Calculated properties

MACE-MPA-0 (machine-learned potential) predicts that Sn3S2Se (P-3m1) has a volume of 26.0 A^3/atom.

PET-MAD-S 1.6 (machine-learned potential) predicts that CrMoN2 (P-3m1) (-1.5% biaxial strain in the (0001) plane) has a volume of 8.8 A^3/atom.

MACE-MPA-0 (machine-learned potential) gives Ge2CO6 (C2) a volume of 11.7 A^3/atom.

GFN1-xTB (tight binding) predicts that Ge5Si3 (R3m) has a volume of 23.4 A^3/atom.

GFN1-xTB (tight binding) predicts that In2GaP2As (P3m1) has a volume of 25.1 A^3/atom.

rSCAN predicts that TiGe (F-43m) has a volume of 24.6 A^3/atom.

PET-MAD-S 1.6 (machine-learned potential) predicts that Al2PBi (R-3m) (-1.2% biaxial strain in the (0001) plane) has a volume of 20.2 A^3/atom.

AM05 predicts that TiCoNiSi6 (P3m1) (-1% uniaxial strain along [1-100]) has a volume of 13.8 A^3/atom.

PBE gives Mg3ZnO4 (P3m1) a volume of 12.2 A^3/atom.

CHGNet 0.3.0 (machine-learned potential) gives BiPd (P63/mmc) (uniaxial strain ∥ [1-100]: +0.8%) a volume of 23.2 A^3/atom. When unstrained BiPd (P63/mmc) is measured, the volume is 22.04 Å³/atom (diffraction).

MACE-MPA-0 (machine-learned potential) predicts that Y2CrMnO6 (P-6m2) ((10-10)-plane biaxial strain: +2.4%) has a volume of 13.3 A^3/atom.

r2SCAN gives beta-cobalt metal a volume of 10.9 A^3/atom. Experiment gives Co (Fm-3m) a volume of 11.17 Å³/atom (diffraction).

GFN1-xTB (tight binding) predicts that W3MoS2Se6 (P3m1) (uniaxial strain ∥ [11-20]: -2.4%) has a volume of 18.1 A^3/atom.

BLYP gives Sc2BN3 (P63mc) a volume of 12.4 A^3/atom.

PBE predicts that Zn2SeTe (Pmc21) has a volume of 26.3 A^3/atom.

rev-vdW-DF2 predicts that PbSnI6 (R3) has a volume of 41.4 A^3/atom.

r2SCAN predicts that ZrWC2 (Pmm2) (uniaxial strain ∥ [001]: -2%) has a volume of 11.8 A^3/atom.

PBEsol predicts that GeSiC2 (P3m1) has a volume of 11.1 A^3/atom.

LAK gives rock-salt manganese(II) telluride (Fm-3m) (remark: not the ground state) a volume of 26.8 A^3/atom. When it is measured, the volume is 26.73 Å³/atom (diffraction).

MACE-MPA-0 (machine-learned potential) gives FeB-type hafnium monosilicide a volume of 17.0 A^3/atom. In the lab, it shows a volume of 16.97 Å³/atom (diffraction).

PBEsol gives Nb3Rh (Pm-3n) a volume of 16.6 A^3/atom. Experimentally, Nb3Rh (Pm-3n) has a volume of 16.73 Å³/atom (diffraction).

RPBE predicts that AlB2-type titanium diboride ((11-20)-plane biaxial strain: -2%) has a volume of 8.4 A^3/atom. Experiment gives unstrained TiB2 (P6/mmm) a volume of 8.59 Å³/atom (diffraction).

PET-MAD-S 1.6 (machine-learned potential) predicts that hexagonal dicobalt germanide has a volume of 11.1 A^3/atom.

PBE+U predicts that KFeSi3O8 (P-1) has a volume of 15.2 A^3/atom.

PBEsol predicts that YScAlN3 (P3m1) has a volume of 11.2 A^3/atom.

PET-OMat-S (machine-learned potential) predicts that WTiV2O8 (P2/m) (at 4 GPa) has a volume of 10.8 A^3/atom.

PET-OMAD-S (machine-learned potential) predicts that KCd4P3 (R-3m) ((0001)-plane biaxial strain: +1.5%) has a volume of 24.2 A^3/atom. When unstrained KCd4P3 (R-3m) is measured, the volume is 24.20 Å³/atom (200 K, diffraction).

LDA predicts that InGa3TeSe3 (P3m1) (at 1.5 GPa) has a volume of 24.7 A^3/atom.

PET-OMat-S+D3(BJ) (machine-learned potential) gives SrZrO3 (strontium zirconium oxide) (Pnma) (uniaxial strain ∥ [010]: -2%) a volume of 13.7 A^3/atom. When unstrained SrZrO3 (Pnma) is measured, the volume is 13.79 Å³/atom (diffraction).

SevenNet-l3i5 (machine-learned potential) gives SrHgF3 (R3c) a volume of 19.6 A^3/atom.

PBEsol gives PtCu3 (Pm-3m) a volume of 12.3 A^3/atom.

PBEsol predicts that ZrSiC2 (P3m1) has a volume of 13.2 A^3/atom.